Computed values

Q: What does MACE-MPA-0 (machine-learned potential) give for orthorhombic Mo3Fe3Sn2 (space group Amm2, #38) (uniaxial strain ∥ [001]: +2.4%)?
A: The cell volume per atom is 15.7 Å^3/atom.

Q: What does GGA-PBE give for tetragonal TaTiAl2 (space group I4/mmm, #139)?
A: The unit-cell edge length a is 3.999 Å, the unit cell dimension c is 8.214 Å, the density is 7.151 g/cm^3 and the ⟨dNN⟩ is 2.828 Å.

Q: What does GGA-PBE give for In4SbBi3 (space group P4mm)?
A: The cell volume per atom is 30.6 Å^3/atom.

Task: estimate the Stillinger-Weber (force field) result for 8H-ZnS (space group P63mc) (-1.5% biaxial strain in the (0001) plane).
Answer: ΔE vs. the undeformed cell 3.455 meV per atom and average in-plane stress (σxx + σyy)/2 (tensile > 0) -2.066 GPa

Task: estimate the MACE-MPA-0+D3(BJ) (machine-learned potential) result for orthorhombic InGaPAs (space group Pmm2, #25) (+1.5% (001) biaxial strain, out-of-plane dimension fixed) (remark: without LO-TO splitting).
Answer: ω_max(Γ) 308 1/cm

Q: What does PET-MAD-S 1.6 (machine-learned potential) give for rhombohedral YSc2Al2N5 (space group R-3m, #166)?
A: The shear modulus (VRH average) is 139.7 GPa, the Young's modulus (Voigt–Reuss–Hill average) is 340.9 GPa, the elastic stiffness coefficient c11 is 403.5 GPa, the elastic stiffness coefficient c12 is 123.5 GPa, the elastic stiffness coefficient c13 is 78.27 GPa and the elastic stiffness coefficient c33 is 460.1 GPa.

Q: What does r2SCAN meta-GGA give for trigonal InGa2P2As (space group P3m1, #156) (P = 2 GPa)?
A: The cell volume per atom is 22.3 Å^3/atom.

Task: estimate the GGA-PBEsol result for hexagonal Fe5Ni (space group P-6m2, #187) (same cell size and shape as Ru5Ni).
Answer: total magnetic moment per atom 2.39 μB/atom

Task: estimate the HSE06 hybrid DFT result for a sheet of NiSBr (remark: doubtful: this k-mesh is coarse for a metal).
Answer: work function 5.52 eV

Task: estimate the GGA-PBEsol result for trigonal Y3Sc2GaN6 (space group P3m1, #156) (-0.8% (11-20) biaxial strain).
Answer: lattice strain perpendicular to the (11-20) planes 0.548 %

Task: estimate the HSE06@PBE result for monoclinic GeSi4C5 (space group Cm, #8).
Answer: calculated Eg^dir 2.939 eV

Q: What does SevenNet-l3i5+D3(BJ) (machine-learned potential) give for monoclinic Mo4SSe6Te (space group Pm, #6) (uniaxial strain ∥ [010]: +4.5%)?
A: The ΔE vs. the undeformed cell is 11.69 meV per atom and the axial stress under uniaxial loading (tensile positive) is 4.012 GPa.

Task: estimate the LAK result for SiSn (space group I-4m2) (at 2 GPa).
Answer: cell volume per atom 21.5 Å^3/atom

Q: What does GGA-PBEsol give for trigonal RuCoNiSi6 (space group P3m1, #156) (P = 1.5 GPa)?
A: The cell volume per atom is 13.4 Å^3/atom.

Q: What does GW (G0W0@PBE) give for NaCl-type caesium iodide (+3% (111) biaxial strain)?
A: The calculated Eg^dir is 5.887 eV.
In experiments on unstrained CsI (CsCl type, Pm-3m), the band gap is 6.1 eV (mostly low-temperature values).

Q: What does DFT-LDA give for monoclinic CuGaI3Br (space group Cm, #8)?
A: The cell volume per atom is 28.4 Å^3/atom.

Task: estimate the SevenNet-0 (machine-learned potential) result for LiNi6P4 (space group P-6m2).
Answer: heat of formation -0.58 eV/atom

Q: What does DFT-LDA give for monoclinic TaPtAs2Cl2 (space group Pm, #6)?
A: The heat of formation is -0.58 eV/atom.

Task: estimate the r2SCAN meta-GGA result for Na2TaNbO6 (space group Fm-3m) (-1% uniaxial strain along [110]).
Answer: density 5.634 g/cm^3, ⟨dNN⟩ 2.129 Å, minimum first-shell coordination distance d_min of Nb 1.968 Å, longest Nb bond length in the first coordination shell 1.975 Å and average strain perpendicular to the loading direction 0.303 %

Task: estimate the GGA-PBE result for rhombohedral GeSi9 (space group R3m, #160) (-2.25% (0001) biaxial strain).
Answer: cell volume per atom 20.0 Å^3/atom

Task: estimate the PET-OMat-S+D3(BJ) (machine-learned potential) result for rhombohedral indium gallium zinc oxide (space group R3m, #160) (-0.8% (0001) biaxial strain).
Answer: ΔE vs. the undeformed cell 1.292 meV per atom and average in-plane stress (σxx + σyy)/2 (tensile > 0) -2.163 GPa

Q: What does MACE-MPA-0 (machine-learned potential) give for monoclinic WV5N6 (space group C2/m, #12) (remark: without LO-TO splitting)?
A: The ω_max(Γ) is 453 1/cm.

Task: estimate the GGA-PBEsol result for La2CoO4 (space group I4/mmm) (-1.2% biaxial strain in the (001) plane).
Answer: cell volume per atom 12.7 Å^3/atom
In the lab, unstrained La2CoO4 (Cmce) shows a volume of 13.50 Å³/atom (diffraction).

Q: What does GGA-PBE give for a sheet of PbSnO2 (in-plane εxx = εyy = +0.8%)?
A: The ΔE vs. the undeformed cell is 0.786 meV per atom and the average in-plane stress σ2D (+ tensile, − compressive) is 0.475 N/m.